Simulation summary

Compound, Symmetry, Case, Functional, Remark, Result, lab value
SnSiO4, P2_1, -, SevenNet-0 (machine-learned potential), -, bulk modulus B0 12 GPa, -
titania(B), C2/m, (100) plane strained biaxially by -0.75%, PBE, -, computed VBM–CBM gap 2.84 eV, "TiO2 (TiO2 (B), C2/m): band gap = 3.0 eV (n-type)"
Ni2Ti2GeSi3, Pm, (001) plane strained biaxially by +3%, PBE, -, mean atomic volume 14.6 Å^3/atom, -
TiGe, P6_3/mmc, -, r2SCAN, -, "near-Fermi-level density of states (DOS, window half-width ≈ 0.2 eV) 0.260 states/eV per atom", -
SnCuAg2, P3m1, -, PET-OMat-S (machine-learned potential), -, elastic constant C44 10.61 GPa; Voigt-Reuss-Hill Poisson ratio ν_VRH 0.439; polycrystalline longitudinal sound velocity 3.139 km s⁻¹; shear sound speed (polycrystalline) 1.037 km s⁻¹; elastic-constant Debye temperature TD 132.6 K, -
SbInS2, P-6m2, -, PBE, -, frequency of the lowest Γ-point optical mode (negative values denote imaginary frequencies) -50.74 cm-1, -
LiInO2, I41/amd, -1.5% biaxial strain in the (001) plane, PBEsol, -, static k value 21.1, -
Sb4SeTe5, P1, -, PBE+D3(BJ), doubtful: it relaxed to a cell whose proportions differ from the given one's by over 8%, polycrystalline shear modulus in the Voigt-Reuss-Hill approximation 25.20 GPa; VRH Young's modulus 62.41 GPa; Voigt-Reuss-Hill Poisson ratio ν_VRH 0.238; polycrystalline longitudinal sound velocity 3.349 km s⁻¹; shear sound speed (polycrystalline) 1.964 km s⁻¹; elastic-constant Debye temperature TD 207.2 K, -
PbMg4Si, R3m, -, MACE-MPA-0 (machine-learned potential), -, elastic constant C11 58.76 GPa; elastic constant C12 31.77 GPa; elastic constant C13 25.46 GPa; elastic constant C33 43.30 GPa; elastic constant C44 -4.79 GPa, -
Ga2SeS, P6_3mc, "-1.5% biaxial strain in (0001), no Poisson relaxation", PBE+D3(BJ), -, effective mass of electrons 0.45 m_e, -
GaAlSe3, C2/m, +2% biaxial strain in the (001) plane, PBE, -, strain energy per atom 6.606 meV/atom; average of the two in-plane principal stresses (tension taken as positive) 2.404 GPa, -
PtSn2S5Se, P3m1, -1% [0001] uniaxial strain, HSE06@PBE, -, computed smallest valence-to-conduction band gap at the same k-point 2.022 eV, -
NbW2TiS8, P3m1, -, PBE+D3(BJ), -, mean atomic volume 17.9 Å^3/atom, -
PdCo3, R-3m, "-2.25% biaxial strain in the (0001) plane, other dimensions held", rSCAN, -, computed VBM–CBM gap 0.00 eV, -
Mn3RuTe8, R-3, -, r2SCAN, doubtful: it includes the strain energy of another functional's geometry, formation energy per atom -0.16 eV/atom, -
Zr2CN, Fd-3m, -, PET-MAD-S 1.6 (machine-learned potential), -, formation energy per atom -1.59 eV/atom, -
LiCdVO4 (lithium cadmium vanadate), P4_322, -, PBE+U, -, largest atomic spin magnetic moment 0.000 Bohr magnetons, -
Ni2CoF6, P4_2/mnm, -, PBE+U, -, total magnetic moment per atom 0.00 μ_B/atom, -
MgKBO3, P6_3/mmc, -, r²SCAN+rVV10, without LO-TO splitting, highest phonon wavenumber at q = 0 (without LO–TO splitting) 1192 cm-1, -
Cd5SeTe4, R3m, (0001) plane strained biaxially by -1.6%, PBE, -, strain energy per atom 3.845 meV/atom; average of the two in-plane principal stresses (tension taken as positive) -1.104 GPa, -
Ni3Pt3Mn2, P4mm, -, r2SCAN, -, mean atomic volume 13.2 Å^3/atom, -
Sb3AlAs4, Pmm2, -, SevenNet-l3i5 (machine-learned potential), -, mean atomic volume 25.3 Å^3/atom, -
ZnCa3F8, Cmmm, (100) plane strained biaxially by -2.4%, PBEsol, doubtful, hole effective mass mh* harmonically averaged over directions 4.311 m_e, -
Ti3V2C2N3, R3m, -, PET-OMat-S (machine-learned potential), -, bulk modulus B0 267 GPa, -
Bi4PO4I, C2/m, -, PBEsol, -, mean atomic volume 19.3 Å^3/atom, -
L12 Co3Ta, Pm-3m, (111) plane strained biaxially by -3%, CHGNet 0.3.0 (machine-learned potential), -, strain energy per atom 26.28 meV/atom; average of the two in-plane principal stresses (tension taken as positive) -12.13 GPa, -
CuCrO2, C2/m, -1% biaxial strain in the (001) plane, PBEsol, -, mean atomic volume 10.4 Å^3/atom, unstrained CuCrO2 (R-3m): volume = 10.91 Å³/atom (diffraction)
PbTlMg10, C2, -, LDA, doubtful: it includes the strain energy of another functional's geometry, formation energy per atom -0.04 eV/atom, -
Cd4Te3Se, P-43m, applied [001]–[110] shear of +1.8%, PBEsol, -, mean NN distance 2.718 angstrom; minimum first-shell distance around Cd 2.669 angstrom; longest Cd bond length in the first coordination shell 2.807 angstrom, -
Co6NbTa, P4/mmm, -, LDA, -, "near-Fermi-level density of states (DOS, window half-width ≈ 0.2 eV) 0.988 states/eV per atom", -
AgPO3, R3m, -, rSCAN, -, hole effective mass mh* harmonically averaged over directions 2.921 m_e, -
NiGdSb, F-43m, -, PET-OMat-S (machine-learned potential), -, polycrystalline shear modulus in the Voigt-Reuss-Hill approximation 54.47 GPa; VRH Young's modulus 134.9 GPa; elastic constant C11 180.6 GPa; elastic constant C12 38.39 GPa; elastic constant C44 45.54 GPa; Voigt-Reuss-Hill Poisson ratio ν_VRH 0.238, -